Calculated properties

Task: estimate the SevenNet-0 (machine-learned potential) result for hexagonal La6CuAuAl6Si4 [No. 189] ((0001)-plane biaxial strain: +1.5%).
Answer: E_strain 1.709 meV/atom and mean in-plane stress σ∥ (positive = tensile) 0.828 GPa

Q: What does N12 give for rhombohedral Nb2CuAl3 [No. 166] (remark: without LO-TO splitting)?
A: The highest phonon wavenumber at q = 0 (without LO–TO splitting) is 550 cm-1.

Task: estimate the r2SCAN result for LaNbO4 [I41/amd].
Answer: polycrystalline shear modulus in the Voigt-Reuss-Hill approximation 36.21 GPa, polycrystalline Young's modulus (Hill) 98.58 GPa, single-crystal elastic constant C11 204.5 GPa, single-crystal elastic constant C12 52.45 GPa and single-crystal elastic constant C13 77.91 GPa

Task: estimate the PBEsol result for monoclinic Ta2Nb2CN3 [No. 8] (uniaxial strain ∥ [100]: -2%).
Answer: volume per atom 10.4 Å3/atom

Q: What does SCAN give for cubic AgNaVF6 [No. 216] (remark: doubtful: it includes the strain energy of another functional's geometry)?
A: The ΔEf is -2.58 eV/atom.

Task: estimate the HSEsol result for cubic Cr3Co [No. 223] (uniaxial strain ∥ [001]: +0.8%).
Answer: total magnetic moment per atom 0.74 Bohr magnetons per atom

Task: estimate the BLYP result for orthorhombic YZn3Al2 [No. 65] (constrained to the YCu3Al2 lattice).
Answer: density of electronic states g(E) within roughly 0.2 eV on either side of the Fermi level 0.405 states/eV per atom

Q: What does r²SCAN+D3(BJ)-ATM give for InGaAlSb3 [Cm] (remark: doubtful: it includes the strain energy of another functional's geometry)?
A: The ΔEf is -0.21 eV/atom.

Task: estimate the r2SCAN result for rhombohedral Pb3Si13 [No. 160] (at a pressure of 6 GPa).
Answer: volume strain εV -6.854 %

Task: estimate the PBEsol result for tetragonal lead iron tantalate (Pb2FeTaO6) [No. 123] (remark: not the ground state).
Answer: density of electronic states g(E) within roughly 0.2 eV on either side of the Fermi level 0.313 states/eV per atom, spin polarization around the Fermi energy -49.94 % and largest atomic spin magnetic moment 3.129 Bohr magnetons
Measurements on Pb2FeTaO6 (alloy, R3m) find an ordered moment of 3.08 μB (for Fe, 10 K, neutron powder diffraction).

Task: estimate the MACE-MPA-0 (machine-learned potential) result for monoclinic TiVB6 [No. 8].
Answer: polycrystalline shear modulus in the Voigt-Reuss-Hill approximation 198.9 GPa, polycrystalline Young's modulus (Hill) 480.7 GPa, Poisson's ratio νH in the Hill approximation 0.208, longitudinal sound velocity vl (polycrystalline) 11.40 km/s, polycrystalline transverse sound velocity 6.922 km/s and Debye temperature derived from elastic moduli 1130 K

Task: estimate the MACE-MPA-0 (machine-learned potential) result for rhombohedral Pt5Ag3 [No. 166].
Answer: ΔEf -0.01 eV/atom

Task: estimate the r²SCAN+D3(BJ) result for trigonal ordered SnS0.25Se1.5Te0.25 [No. 156] (uniaxial strain ∥ [11-20]: +4.5%).
Answer: density of electronic states g(E) within roughly 0.4 eV on either side of the Fermi level 0.124 states/eV per atom, E_strain 12.27 meV/atom and uniaxial tensile stress (negative in compression) 3.282 GPa

Q: What does r2SCAN give for orthorhombic Nb2Ru3IrCo2 [No. 25] (at a pressure of 10 GPa)?
A: The cell parameter a is 3.754 Å, the length of lattice vector b is 3.802 Å, the c-axis lattice parameter is 7.442 Å, the D_calc is 12.49 g/cc, the mean NN distance is 2.607 Å and the shortest Ir–X distance (X in the first shell) is 2.631 Å.

Q: What does MVS give for tetragonal NpPd5Al2 [No. 139] (remark: not the ground state)?
A: The density of electronic states g(E) within roughly 0.2 eV on either side of the Fermi level is 0.519 states/eV per atom, the spin polarization around the Fermi energy is 58.58 % and the largest atomic spin magnetic moment is 3.494 Bohr magnetons.

Q: What does rVV10 give for C10H8N2S [P-1] (at 3 GPa)?
A: The electron effective mass m* is 2.36 m_e.